compound  symmetry  theory  mean atomic volume [Å3/atom]  measured
Ca3AsCl3  Pm-3m, no. 221  r2SCAN  27  -
TbMnSi2  Cmcm  r2SCAN  17  -
SrCa2O3  Immm, no. 71  r2SCAN  15  -
Co21Ga2B6  Fm-3m, no. 225  r2SCAN  10  -
Ca2Ni6P5  I4/mmm, no. 139  r2SCAN  13  -
LiSr2Ni16  R3m, no. 160  r2SCAN  13  -
Zr4BN  Imma  r2SCAN  18  -
LaTiN2  Pmmn, no. 59  r2SCAN  14  -
Mg2Ir5BeB2  P4/mbm, no. 127  r2SCAN  12  -
Sc2O3  R-3c  r2SCAN  12  Sc2O3 (Ia-3): volume 11.96 Å³/atom (diffraction)
Mg3Se2S  Cmc21  r2SCAN  25  -
Sr4Bi2O  I4mm, no. 107  r2SCAN+rVV10  31  -
SnSbTe3  P21/m, no. 11  r2SCAN  34  -
Cu3Ga  P63/mmc, no. 194  r2SCAN  12  -
Bi2SeS2  R-3m, no. 166  r2SCAN+D4  27  -
theta-TaN  P-6m2, no. 187  r2SCAN  11  volume 10.78 Å³/atom (diffraction)
CaHI  P4/nmm, no. 129  r2SCAN+rVV10  23  volume 24.70 Å³/atom (diffraction)
LaPtGe2  Cmcm, no. 63  r2SCAN  21  -
Fe2Co3  I4/mmm, no. 139  r2SCAN  11  -
B3 BeTe  -  r2SCAN  23  -
MgZrO3  R-3  r2SCAN  12  -
Y6CN2  C2/m, no. 12  r2SCAN  22  -
LiSnS2  R-3m  r2SCAN  19  -
Ir2ZnSi  P4/mmm, no. 123  r2SCAN  13  -